We ran DFT (PBE) on Be4CdS5 [I-4] and found that its ΔHf is -0.9 eV atom⁻¹.
When AgB2LuPt6 [P6/mmm] is calculated with r2SCAN meta-GGA, the theoretical electronic band gap is 0.0 eV.
We ran DFT (PBE) on Cu5Al2B3S10 [C2] and found that its magnetization M is 0.0 Bohr magnetons per atom.
When LiSe3Ta [Pnma] (non-spin-polarized) is calculated with r²SCAN+rVV10, the ΔHf is -1.0 eV atom⁻¹.
We ran r²SCAN+rVV10 on CaNaO4V [Cmcm] and found that its cell volume per atom is 14 Å³/atom. Experimentally, it has a volume of 13.80 Å³/atom (diffraction).
When As2CNTa4 [P-3m1] is calculated with r2SCAN meta-GGA, the mass per unit volume is 13.20 g/cm^3, the formation energy with respect to competing phases is 176 meV/atom, the cohesive energy (E_coh) is 6.90 eV atom⁻¹ and the electronic DOS g(EF) is 0.46 per eV per atom.
We ran HSE06 hybrid DFT on beta-Zn2V2O7 [C2/m] and found that its theoretical electronic band gap is 3.6 eV.
We ran r2SCAN meta-GGA on (H3O)H2SO4(HSO4)·H2O [P1] and found that its cell volume per atom is 10 Å³/atom. When H4SO5 (P21/c) is measured, the volume is 9.63 Å³/atom (160 K, diffraction).
When Al2BeS4 [I-42m] is calculated with r2SCAN meta-GGA, the ΔHf is -1.2 eV atom⁻¹.
We ran r²SCAN+U on NaCoFeO4 [Pc] and found that its cell volume per atom is 11 Å³/atom.
When Cr4Na3O8 [R-3m] is calculated with DFT (PBE), the largest atom-resolved magnetic moment is 2.25 μB, the μ0M is 0.00 T and the energy by which FM order is favored over the best competing order is -2 meV per magnetic atom.
When F12Li2V5 [P2] is calculated with DFT (PBE), the theoretical Eg^dir is 1.30 eV.